Simulation summary

Be1 Cd2 Hg1 Te4 (Pm, #6) / PET-MAD-S 1.6 (machine-learned potential) / formation energy: -0.44 eV per atom
Cd1 O6 Sr2 W1 (Pmmn, #59) / GGA-PBEsol / formation energy: -2.39 eV per atom
Ti2RuCu (P4mm) / GGA-PBEsol / formation energy: -0.20 eV per atom
As1 Ga1 In1 Sb1 (Pmm2, #25) / PET-MAD-S 1.6 (machine-learned potential) / formation energy: -0.28 eV per atom
Ba2 Ga1 O6 Sb1 (P4/mmm, #123) / SevenNet-l3i5 (machine-learned potential) / formation energy: -2.13 eV per atom
spinel germanium nitride / GGA-PBEsol / formation energy: -0.14 eV per atom [experiment: Ge3N4 (phase not stated): formation enthalpy = -65.3 kJ/mol (298 K)]
GeO2 (I-4m2) / DFT-LDA / formation energy: -1.71 eV per atom [experiment: GeO2 (quartz type, P3121): formation enthalpy = -131.7 kcal/mol]
AgCo2Ni (Pmm2) / vdW-DF-C09 / formation energy: 0.34 eV per atom
Ni3 Ru1 Si4 (R3, #146) / r²SCAN+rVV10 / formation energy: -0.51 eV per atom
lithium indium oxide (R-3m, #166) / GGA-PBEsol / formation energy: -1.81 eV per atom
HgZnSe2 (P3m1) / PBE+D3(BJ) (remark: doubtful: it includes the strain energy of another functional's geometry) / formation energy: -0.37 eV per atom
Ni1 Pt1 (Pmmn, #59) / SevenNet-l3i5 (machine-learned potential) / formation energy: 0.03 eV per atom [experiment: Ni1 Pt1 (P4/mmm): formation enthalpy = -19 kJ/mol, or -0.096 eV/atom (298 K, calorimetry)]
Ge13 Si3 (P3m1, #156) / MACE-MPA-0 (machine-learned potential) / formation energy: 0.01 eV per atom
Mg1 S1 Se1 Zn1 (P3m1, #156) / PET-OMat-S (machine-learned potential) / formation energy: -1.03 eV per atom
wurtzite ZnO (P63mc) / r²SCAN (remark: doubtful: it includes the strain energy of another functional's geometry) / formation energy: -1.66 eV per atom [experiment: formation enthalpy = -83.17 kcal/mol (powder, 298 K, inactive, BET 0.5 m2/g)]
palladium monosilicide (P6_3/mmc, #194) / GGA-PBE / formation energy: -0.38 eV per atom [experiment: PdSi (Pnma): formation enthalpy = -57.8 kJ/mol]
Ca1 Ge1 In1 (P-62m, #189) / PET-OMAD-S (machine-learned potential) / formation energy: -0.49 eV per atom
Co1 Sb1 Zr4 (P4/mcc, #124) / GGA-PBE / formation energy: -0.39 eV per atom
Ge1 N2 O1 Si1 (Cm, #8) / GGA-PBE / formation energy: -1.01 eV per atom
Al4 As2 N1 P1 (R3m, #160) / PET-OMat-S (machine-learned potential) / formation energy: -0.47 eV per atom
C1 Ge1 Mg1 Se1 (R3m, #160) / PBEsol+D3(BJ) (remark: doubtful: it includes the strain energy of another functional's geometry) / formation energy: 0.36 eV per atom
Hf1 Li2 Ni1 S4 (P2/m, #10) / GGA-PBEsol / formation energy: -1.17 eV per atom
As2 Nb1 O8 Ta1 (Pm, #6) / GGA-PBEsol / formation energy: -1.97 eV per atom
Bi1 Sb1 Te3 (C2/m, #12), C2/m order with 56% unlike pairs / PBE+D3(BJ) / formation energy: -0.17 eV per atom
F6 Hg2 Sn1 (P-31m, #162) / SevenNet-0 (machine-learned potential) / formation energy: -1.65 eV per atom
Al8 Co3 Ru5 (Pmmm, #47) / GGA-PBEsol / formation energy: -0.63 eV per atom
Fe1 In1 Ni1 O4 (R3m, #160) / GGA-PBE / formation energy: -1.12 eV per atom
Ge1 O4 Ti1 (Cmmm, #65) / GGA-PBEsol / formation energy: -2.37 eV per atom
HgCr2O5 (Cmcm) / PBE+U / formation energy: -1.50 eV per atom
Br6 Ge1 K2 (Fm-3m, #225) / PET-OMat-S (machine-learned potential) / formation energy: -1.20 eV per atom
Ag4 Bi1 In1 (P-6m2, #187) / SCAN (remark: doubtful: it includes the strain energy of another functional's geometry) / formation energy: 0.13 eV per atom
Mo1 S2 Se2 W1 (P-6m2, #187) / DFT-LDA (remark: doubtful: it includes the strain energy of another functional's geometry) / formation energy: -0.83 eV per atom